Calculated properties

DFT-LDA gives orthorhombic tin monoxide (space group No. 31) (uniaxial strain ε = +1% along [001]) a calculated bandgap energy of 1.25 eV. In experiments on unstrained SnO (P4/nmm), the band gap is 0.7 eV (indirect, optical absorption).
HSEsol gives a sheet of GeSn2S3Se3 a calculated bandgap energy of 1.44 eV.
RPBE predicts that hexagonal Al₂O₆SiSn (space group No. 187) (at p = 3 GPa) has a calculated bandgap energy of 0.00 eV.
hybrid DFT (HSE06) predicts that BiAlO3 (space group R-3c) has a calculated bandgap energy of 3.50 eV.
HSE06@PBE gives a freestanding sheet of indium monosulfide a calculated bandgap energy of 2.71 eV.
DFT (PBEsol) predicts that monoclinic Ge₄SeSn₃Te₆ (space group No. 8) has a calculated bandgap energy of 0.19 eV.
HSE06+SOC predicts that trigonal ordered Mg₀.₅Zn₀.₅Se (space group No. 156) (uniaxial strain ε = +0.5% along [11̄00]) has a calculated bandgap energy of 2.48 eV.
PBE+rVV10L gives CdPb2CuO4 (space group Pmm2) (at 6 GPa) a calculated bandgap energy of 0.00 eV.
rev-vdW-DF2 predicts that tetragonal vanadyl molybdate (space group No. 85) (+2.4% biaxial strain parallel to (001), zero out-of-plane strain) has a calculated bandgap energy of 0.00 eV. In the lab, unstrained VMoO5 (P4/n) shows a band gap of 1.6 eV (photoacoustic spectroscopy).
DFT (r2SCAN) predicts that monoclinic C₂Si₃ (space group No. 8) has a calculated bandgap energy of 0.00 eV.
rev-vdW-DF2 predicts that orthorhombic ISe (space group No. 41) has a calculated bandgap energy of 0.72 eV.
HSE06@PBE predicts that orthorhombic As₂B₃P (space group No. 44) has a calculated bandgap energy of 1.81 eV.